Simulation summary

According to DFT (LDA), InTe in P63/mmc has an atomic volume of 33.6 Å3/atom. In experiments on InTe (Fm-3m), the volume is 29.22 Å³/atom (diffraction).
According to RPBE, HfSnO4 in P-4m2 has an atomic volume of 12.1 Å3/atom.
At the DFT-PBEsol level, HfWO4 in P21 shows an atomic volume of 10.8 Å3/atom.
According to DFT-PBEsol, SnSi5C6 in P3m1 has an atomic volume of 11.3 Å3/atom.
According to PBE+rVV10L, ordered NiGe0.5Si0.5 in Pmc21 (biaxial ε_∥ = -3%, (001) plane) has an atomic volume of 12.6 Å3/atom.
According to PET-OMAD-S (machine-learned potential), CuIn in R-3m has an atomic volume of 17.3 Å3/atom.
At the SevenNet-0 (machine-learned potential) level, SnGe3Si2N8 in Pm shows an atomic volume of 12.6 Å3/atom.
At the DFT (LDA) level, AlGa in P4/mmm (at 4 GPa) shows an atomic volume of 15.5 Å3/atom.
At the DFT-PBEsol level, Y2MgSnO6 in P4/mmm shows an atomic volume of 12.0 Å3/atom.
According to DFT-PBE, YFeCu in Imma (+2% biaxial strain in the (001) plane) has an atomic volume of 16.8 Å3/atom.
According to DFT-r2SCAN, β-Ti3Au in Pm-3n (biaxial ε_∥ = +1%, (001) plane) has an atomic volume of 16.7 Å3/atom. As measured, unstrained Ti3Au (Pm-3n) has a volume of 16.54 Å³/atom (diffraction).
According to PET-OMat-S (machine-learned potential), Al3BAs4 in Cm has an atomic volume of 21.1 Å3/atom.
At the DFT-PBEsol level, WC-type ZrS shows an atomic volume of 17.3 Å3/atom. As measured, ZrS (P4/nmm) has a volume of 19.88 Å³/atom (diffraction).
According to DFT-r2SCAN, KScHf2O6 in Amm2 has an atomic volume of 13.8 Å3/atom.
At the MACE-MPA-0 (machine-learned potential) level, Sc3InGa2N6 in Cm (biaxial ε_∥ = +1.5%, (001) plane) shows an atomic volume of 11.2 Å3/atom.
According to PET-OMat-S (machine-learned potential), CrHf4NbN6 in P-3m1 has an atomic volume of 11.0 Å3/atom.
According to DFT-PBE, Pr5NiPb3 in P63/mcm has an atomic volume of 30.8 Å3/atom.
At the DFT-PBE level, Ag3Cu3Sn2 in Pm shows an atomic volume of 17.1 Å3/atom.
According to DFT (LDA), Pt in Fm-3m has an atomic volume of 14.7 Å3/atom. As measured, it has a volume of 15.09 Å³/atom (diffraction).
At the PET-OMat-S+D3(BJ) (machine-learned potential) level, Y6ScGaN8 in C2/m ([010] axis strained uniaxially by +3%) shows an atomic volume of 13.6 Å3/atom.
At the DFT-r2SCAN level, MgZnO2 in P-6m2 (-1% biaxial strain in the (10-10) plane) shows an atomic volume of 11.1 Å3/atom.
According to PET-MAD-S 1.6 (machine-learned potential), ordered Mg0.625Cd0.375S in P-42m has an atomic volume of 23.6 Å3/atom.
According to PET-MAD-S 1.6+D3(BJ) (machine-learned potential), BaLiAgGeSe4 in I-4 ([001] axis strained uniaxially by +3%) has an atomic volume of 26.1 Å3/atom.
At the PBE+D3(BJ) level, ordered In0.75Ga0.25S in P3m1 shows an atomic volume of 24.9 Å3/atom.